First-principles data

Pd2Au2Al in I4/mmm, #139 was studied in r²SCAN+SOC, where its volume equals 15.5 Å³/atom.
ScZr3Sn2 in P-4m2, #115 was studied in PBEsol, where its phonon-limited resistivity at 300 K equals 63.1 μΩ cm.
Within r2SCAN, SrAg3Ga2 in P6/mmm, #191 is found to have a formation energy of -0.23 eV/atom.
MgCd3Te4 in R3m was studied in rev-vdW-DF2, where its calculated band gap equals 0.69 eV.
CsAgSnCl6 in P312, #149 was studied in HSE06, where its calculated band gap equals 3.50 eV.
Within PBEsol, Lu2CuAu in Fm-3m, #225 (remark: without LO-TO splitting) is found to have a highest zone-center phonon frequency of 119 cm-1.
Within HSE06+D3, alpha-CO in P213 (at 1.5 GPa) is found to have a calculated smallest direct gap of 7.613 eV.
HfSnS4 in P2/m, #10 was studied in mBEEF (remark: doubtful: it includes the strain energy of another functional's geometry), where its energy of mixing from HfS2 and SnS2 in the P-3m1 structure equals 56.32 meV/atom.
Tl2AgIrCl6 in P-3m1 (on the lattice of Cs2AgIrCl6) was studied in r2SCAN (remark: without LO-TO splitting), where its highest zone-center phonon frequency equals 309 cm-1.
rock-salt InN in Fm-3m was studied in r2SCAN (remark: without LO-TO splitting), where its highest zone-center phonon frequency equals 283 cm-1. When InN (F-43m) is measured, the highest zone-centre phonon is 457 cm⁻¹ (film, Raman scattering).
Within optB88-vdW, HfSc2Mn3Ge3 in Amm2, #38 is found to have a density of states within about 0.4 eV of the Fermi level of 0.835 states/eV per atom, a spin polarisation near the Fermi level of -18.84 % and a largest spin moment on one atom of 2.636 μB.
Within LDA, MoVS4 in P-6m2, #187 is found to have a net magnetic moment of 0.00 μB/atom.
ilmenite-type zinc metastannate in R-3, #148 ((0001) in-plane biaxial strain of -3%) was studied in DD-r²SCANH, where its calculated smallest direct gap equals 4.708 eV. In experiments on unstrained ZnSnO3 (R-3), the band gap is 3.7 eV (powder, optical absorption).
B3PAsSb in Cm, #8 was studied in PBEsol, where its mean electron effective mass equals 0.29 m_e.
Within PBEsol, diiron arsenide in P4/nmm, #129 is found to have a volume of 12.3 Å³/atom. Experimentally, it has a volume of 13.10 Å³/atom (diffraction).
Within r²SCAN+rVV10, Ti2WAl in P4/mmm is found to have a formation energy of -0.30 eV/atom.
Within r²SCAN+D3(BJ)-ATM, MgCdZn2Te4 in R3m, #160 is found to have a lowest optical phonon at the zone centre (negative if imaginary) of 27.02 cm⁻¹, a mean electronic relative permittivity of 6.983 and a long-wavelength refractive index (mean over directions) of 2.643.
Rb2LaBiTe4 in P2/m, #10 was studied in BLYP, where its volume equals 43.8 Å³/atom.
Ga4Al3PAs6 in R3m, #160 was studied in PBEsol, where its hole mass (harmonic mean over directions) equals 0.154 m_e.
Cu2CdSiSTe2Se in Cm (+2.4% shear strain between [100] and [010]) was studied in r2SCAN, where its lowest optical phonon at the zone centre (negative if imaginary) equals 43.99 cm⁻¹.
Within HSE06, HfZr3C4 in Cm, #8 (at the lattice parameters of HfZr3B4) is found to have a density of states within about 0.2 eV of the Fermi level of 0.100 states/eV per atom.
γ-Si3N4 in Fd-3m (+3.6% shear strain between [001] and [110]) was studied in r2SCAN, where its calculated smallest direct gap equals 3.577 eV. Experimentally, unstrained Si3N4 (cubic spinel, Fd-3m) has a band gap of 4.8 eV (powder, soft X-ray absorption and emission spectroscopy).
TaNbAsP3 in P1, #1 was studied in HISS, where its volume equals 16.1 Å³/atom.
Cu4SnPbTe6 in Cm, #8 was studied in PET-OMat-S (machine-learned potential), where its lowest optical phonon at the zone centre (negative if imaginary) equals 30.31 cm⁻¹.
Within HSE06+D3(BJ), PtO2 in P63mc (+1% biaxial strain in the (0001) plane) is found to have a calculated band gap of 2.85 eV. Experiment gives PtO2 (P-3m1) a band gap of 1.8 eV (nanostructure, quoted from Jin et al.).
KLiAgVTe4 in I-4, #82 was studied in PET-MAD-S 1.6+D3(BJ) (machine-learned potential) (remark: without LO-TO splitting), where its highest zone-center phonon frequency equals 312 cm-1.
SnGe4Se6 in C2/m was studied in HSE06, where its formation energy equals -0.21 eV/atom.
Ba2IrCu in R3m, #160 (at 2 gigapascals) was studied in HSE03+SOC, where its calculated band gap equals 0.00 eV.
Tl2LiIrCl6 in I4/m was studied in PBEsol, where its mean electron effective mass equals 0.77 m_e.
Ga2AlNAs2 in Cm, #8 was studied in r2SCAN, where its mean distance from the N site to its 4 nearest neighbours equals 2.029 Å.
Within PBEsol, NbAg4 in I4/m (-2% biaxial strain in the (001) plane) is found to have a density of states within about 0.2 eV of the Fermi level of 0.847 states/eV per atom, an energy relative to the unstrained cell of 5.209 meV/atom and a mean in-plane stress, positive in tension of -3.051 GPa.
PtCo2Pd in P4mm was studied in EAM (force field), where its elastic constant C44 equals 97.35 GPa, its Poisson's ratio (Hill average) equals 0.363, its longitudinal speed of sound in a polycrystal equals 4.712 km/s, its transverse speed of sound in a polycrystal equals 2.185 km/s and its elastic Debye temperature equals 311.9 K.